Calculated properties

Within PW91, a sheet of InSe (indium monoselenide) is found to have an ionization potential of 5.99 eV.

Within SevenNet-l3i5 (machine-learned potential), Ag2AlGaSe4 (No. 40) is found to have an average volume per atom of 25.9 Å3/atom.

Within rev-vdW-DF2, PbSe (lead(II) selenide) (No. 63) (+2.4% [100] uniaxial strain, lateral dimensions fixed) is found to have a lowest zone-center optical phonon frequency (negative if imaginary) of 22.13 cm⁻¹.

TlCl (thallium(I) chloride) (No. 225) was studied in PBEsol+SOC, where its Poisson's ratio νH in the Hill approximation equals 0.356, its vL (polycrystal) equals 2.312 km/s, its polycrystalline transverse sound velocity equals 1.093 km/s and its Debye temperature from elastic constants equals 115.9 K. Experimentally, TlCl (CsCl type, Pm-3m) has a longitudinal speed of sound of 2.276 km/s (300 K, Hill average from single-crystal constants, ultrasonic pulse) and a transverse speed of sound of 1.159 km/s (298 K, Hill average from single-crystal constants, ultrasonic pulse). Experimentally, TlCl (Pm-3m) has a Poisson's ratio of 0.33 and a Debye temperature of 125 K.

Within HSE06@PBE, Mo4S6SeTe (Pm) (+0.75% shear strain between [010] and [001]) is found to have a calculated band gap Eg of 1.01 eV.

Hf2TiN3 (P-3m1) was studied in PET-MAD-S 1.6 (machine-learned potential), where its E_form equals -1.93 eV/atom.

Within PET-MAD-S 1.6 (machine-learned potential), Ga3AlN2P2 (Cmm2) (remark: without LO-TO splitting) is found to have a maximum zone-center phonon frequency (no LO-TO splitting) of 559 cm⁻¹.

K4BeP2 (No. 166) was studied in DFT (PBE), where its average volume per atom equals 32.7 Å3/atom. Experiment gives it a volume of 32.36 Å³/atom (diffraction).